According to PET-MAD-S 1.6+D3(BJ) (machine-learned potential), D019 Ti3Ga (+0.75% axial strain in the [11-20] direction) has a minimum optical phonon frequency ω_min at the Γ point (imaginary modes negative) of 135.9 cm-1.
According to PBE, Li2MgTl (Fm-3m) has a minimum optical phonon frequency ω_min at the Γ point (imaginary modes negative) of 126.8 cm-1.
According to PBEsol, orthorhombic PtGe (Pnma, orthorhombic) (using the NiGe cell parameters) has a minimum optical phonon frequency ω_min at the Γ point (imaginary modes negative) of 103.2 cm-1.
At the rev-vdW-DF2 level, hexagonal ordered Ta0.5Nb0.5S2 (P-6m2, hexagonal) shows a minimum optical phonon frequency ω_min at the Γ point (imaginary modes negative) of 27.68 cm-1.
At the LDA level, cristobalite-type BAsO4 (I-4) shows a minimum optical phonon frequency ω_min at the Γ point (imaginary modes negative) of 213.9 cm-1.
According to PBE, Co4GeSi3 (R3) (at 4.5 GPa) has a minimum optical phonon frequency ω_min at the Γ point (imaginary modes negative) of 181.0 cm-1.
At the PBE level, cubic Si3N4 (I-43d, cubic) (using the Ge3N4 cell parameters) shows a minimum optical phonon frequency ω_min at the Γ point (imaginary modes negative) of 272.8 cm-1.
According to r²SCAN, ZrNbCN (P4/mmm) (-1.5% uniaxial strain along [001]) has a minimum optical phonon frequency ω_min at the Γ point (imaginary modes negative) of 197.9 cm-1.
According to PBEsol, a two-dimensional structure of SnS (using the SnSe cell parameters) has a minimum optical phonon frequency ω_min at the Γ point (imaginary modes negative) of 48.69 cm-1.
According to rVV10, triclinic CuH4CoO4 (P-1, triclinic) has a minimum optical phonon frequency ω_min at the Γ point (imaginary modes negative) of -92.94 cm-1.
According to SevenNet-l3i5 (machine-learned potential), VMoC (P3m1) has a minimum optical phonon frequency ω_min at the Γ point (imaginary modes negative) of 173.4 cm-1.
At the PBEsol level, tetragonal Sc2InBN4 (P4/mmm, tetragonal) shows a minimum optical phonon frequency ω_min at the Γ point (imaginary modes negative) of -565.4 cm-1.
According to MACE-MPA-0 (machine-learned potential), tetragonal Pb2SnTiO6 (P4mm, tetragonal) has a minimum optical phonon frequency ω_min at the Γ point (imaginary modes negative) of -92.86 cm-1.
At the PBEsol level, orthorhombic MgFeF4 (Cmmm, orthorhombic) (-2.25% strain along [001], no Poisson relaxation) (remark: doubtful) shows a minimum optical phonon frequency ω_min at the Γ point (imaginary modes negative) of -58.44 cm-1.
At the PBE level, orthorhombic NiSi (Pmmn, orthorhombic) (at p = 8 GPa) shows a minimum optical phonon frequency ω_min at the Γ point (imaginary modes negative) of 184.2 cm-1.
According to PBE, GeZrN2 (R-3m) has a minimum optical phonon frequency ω_min at the Γ point (imaginary modes negative) of -162.1 cm-1.
At the PBEsol level, tetragonal PbZnSSe (P4/mmm, tetragonal) shows a minimum optical phonon frequency ω_min at the Γ point (imaginary modes negative) of -129.2 cm-1.
At the PBE level, cubic perovskite RbZnF3 (biaxially strained by +1.5% in the (111) plane) shows a minimum optical phonon frequency ω_min at the Γ point (imaginary modes negative) of 103.3 cm-1, a mean clamped-ion dielectric constant of 2.498, a static refractive index n(0) averaged over directions of 1.580 and a Δn (n_e − n_o) of -0.004. Measurements on unstrained RbZnF3 (Pm-3m) find a refractive index of 1.508 (powder, at 589 nm, grain immersion).
According to PET-OMAD-S+D3(BJ) (machine-learned potential), wurtzite InSb (P63mc) has a minimum optical phonon frequency ω_min at the Γ point (imaginary modes negative) of 26.74 cm-1.
At the PBE level, tetragonal SrSnO3 (I4/mcm) shows a minimum optical phonon frequency ω_min at the Γ point (imaginary modes negative) of -90.86 cm-1, a mean clamped-ion dielectric constant of 4.520 and a static refractive index n(0) averaged over directions of 2.126.
At the PBEsol level, tetragonal HfSi4C5 (I-4, tetragonal) shows a minimum optical phonon frequency ω_min at the Γ point (imaginary modes negative) of 200.2 cm-1, a mean clamped-ion dielectric constant of 9.590 and a static refractive index n(0) averaged over directions of 3.097.
According to LDA, tetragonal ScNbO4 (P-4m2, tetragonal) has a minimum optical phonon frequency ω_min at the Γ point (imaginary modes negative) of -129.5 cm-1 and a mean clamped-ion dielectric constant of 6.892.
At the PET-OMat-S (machine-learned potential) level, a two-dimensional structure of CdBr2 shows a minimum optical phonon frequency ω_min at the Γ point (imaginary modes negative) of 68.90 cm-1.
According to PET-OMat-S (machine-learned potential), tetragonal PbBeS2 (I4/mcm, tetragonal) has a minimum optical phonon frequency ω_min at the Γ point (imaginary modes negative) of -57.89 cm-1.
At the PBEsol level, rhombohedral AlPN2 (R3m, rhombohedral) (remark: doubtful) shows a minimum optical phonon frequency ω_min at the Γ point (imaginary modes negative) of -63.58 cm-1.
At the PET-MAD-S 1.6+D3(BJ) (machine-learned potential) level, HfSnO4 (Cmmm) (+1.2% uniaxial strain along [001]) shows a minimum optical phonon frequency ω_min at the Γ point (imaginary modes negative) of 120.7 cm-1.
At the r²SCAN level, cubic ordered Sc0.75Al0.25N (P-43m, cubic) (-0.75% axial strain in the [110] direction) shows a minimum optical phonon frequency ω_min at the Γ point (imaginary modes negative) of 226.3 cm-1.
At the r²SCAN level, a two-dimensional structure of HfSiTe (isotropic in-plane strain of +0.5%) shows a minimum optical phonon frequency ω_min at the Γ point (imaginary modes negative) of 59.11 cm-1.
According to PBE, a sheet of Sb2S3 has a minimum optical phonon frequency ω_min at the Γ point (imaginary modes negative) of 50.31 cm-1.
According to PBEsol, tetragonal CoNiAl2 (P4/mmm, tetragonal) (at p = 6 GPa) has a minimum optical phonon frequency ω_min at the Γ point (imaginary modes negative) of 198.0 cm-1.
According to PBEsol, tetragonal AgCuIn4 (I422, tetragonal) (+2% axial strain in the [001] direction) has a minimum optical phonon frequency ω_min at the Γ point (imaginary modes negative) of 63.51 cm-1.
At the SevenNet-0 (machine-learned potential) level, tetragonal Fe2Co3Cu3 (P-4m2, tetragonal) shows a minimum optical phonon frequency ω_min at the Γ point (imaginary modes negative) of 97.95 cm-1.